half-Heusler TiPtSn (space group F-43m) by rev-vdW-DF2 => mean atomic volume 19.8 Å^3/atom [lab value: volume = 19.48 Å³/atom (diffraction)]
orthorhombic antimony selenide (space group Pnma, no. 62) by DFT-PBE => mean atomic volume 29.9 Å^3/atom [lab value: volume = 26.92 Å³/atom (diffraction)]
cubic cadmium indium sulfide (space group Fd3̄m, no. 227) by r2SCAN+D3 => mean atomic volume 22.9 Å^3/atom [lab value: volume = 22.48 Å³/atom (diffraction)]
orthorhombic Rb(H₂SeO₃)(HSeO₃) (space group P2₁2₁2₁, no. 19) by DFT-PBE => mean atomic volume 15.3 Å^3/atom [lab value: volume = 13.84 Å³/atom (diffraction)]
cubic uranium trisilicide (space group Pm3̄m, no. 221) by PET-OMATPES (a learned potential that was trained on r2SCAN), at its own relaxed structure and not DFT's => mean atomic volume 16.1 Å^3/atom [lab value: volume = 16.36 Å³/atom (diffraction)]
tetragonal Hf₂Au (space group I4/mmm, no. 139) by r2SCAN+rVV10 => mean atomic volume 20.1 Å^3/atom [lab value: volume = 20.19 Å³/atom (diffraction)]
cadmium tin phosphide chalcopyrite by HSE06+D3 => mean atomic volume 24.5 Å^3/atom
wurtzite cadmium sulfide by revPBE => mean atomic volume 26.8 Å^3/atom [lab value: volume = 25.12 Å³/atom (diffraction)]
alpha-lithium nitride by DFT-r2SCAN => mean atomic volume 10.9 Å^3/atom [lab value: volume = 11.36 Å³/atom (diffraction)]
Heusler Ru₂MnSi by rev-vdW-DF2 => mean atomic volume 12.7 Å^3/atom
orthorhombic BaZn₂As₂ by AM05 => mean atomic volume 22.6 Å^3/atom [lab value: volume = 23.19 Å³/atom (diffraction)]
monoclinic BiCdO₂Cl (space group P2₁/m, no. 11) by revPBE (remark: it relaxed far from the starting structure) => mean atomic volume 22.5 Å^3/atom [lab value: volume = 18.65 Å³/atom (293 K, diffraction)]
perovskite lanthanum rhodate by LAK => mean atomic volume 13.1 Å^3/atom [lab value: volume = 12.43 Å³/atom (294 K, diffraction)]
fluorite CdF2 (space group Fm-3m) by B3LYP => mean atomic volume 13.6 Å^3/atom [lab value: volume = 13.03 Å³/atom (diffraction)]
C14 YOs₂ (space group P6₃/mmc, no. 194) by MACE-MPA-0 (a learned potential that was trained on PBE), at its own relaxed structure and not DFT's => mean atomic volume 18.2 Å^3/atom
Cs5P5Se12 (space group P-4) by DFT-r2SCAN => mean atomic volume 35.0 Å^3/atom [lab value: volume = 33.46 Å³/atom (292 K, diffraction)]
trigonal magnesium antimonide (space group P3̄m1, no. 164) by MS2 => mean atomic volume 25.9 Å^3/atom [lab value: volume = 26.18 Å³/atom (diffraction)]
cubic tricobalt tetrasulfide (space group Fd3̄m, no. 227) by revPBE => mean atomic volume 14.8 Å^3/atom [lab value: volume = 14.91 Å³/atom (diffraction)]
ReSi (space group P213) by vdW-DF3-opt2 => mean atomic volume 13.7 Å^3/atom [lab value: volume = 13.61 Å³/atom (diffraction)]
monoclinic sodium trihydrogen selenite (space group P2₁/c, no. 14) by r2SCAN0 => mean atomic volume 11.9 Å^3/atom
D022 titanium trialuminide by r2SCAN-L => mean atomic volume 15.5 Å^3/atom
CaMg2 (space group P63/mmc) by DFT-PBEsol => mean atomic volume 27.6 Å^3/atom [lab value: volume = 28.74 Å³/atom (293 K, diffraction)]
chiolite (Na₅Al₃F₁₄) by r2SCAN-L => mean atomic volume 11.4 Å^3/atom [lab value: volume = 11.63 Å³/atom (diffraction)]
cubic Ba₄Ag₃Ge₂₀ (space group Pm3̄n, no. 223) by DFT-PBE => mean atomic volume 24.6 Å^3/atom [lab value: volume = 23.59 Å³/atom (diffraction)]